Calculated properties

In experiments on unstrained WN (P-6m2), the volume is 10.23 Å³/atom (diffraction). Within PBE, hexagonal tungsten mononitride in P6₃/mmc (biaxial ε∥ = -3%, (0001) plane) is found to have a volume of 9.8 Å³ per atom.